Calculated properties

Q: What does SevenNet-l3i5 (machine-learned potential) give for hexagonal Cd₂Hf in No. 194?
A: The volume is 21.5 Å³/atom.

As measured, Mo (Im-3m) at ambient pressure has a volume of 15.59 Å³/atom (diffraction).
Q: What does r2SCAN give for cubic molybdenum (Mo) in No. 229 (at 8 GPa)?
A: The volume is 15.2 Å³/atom.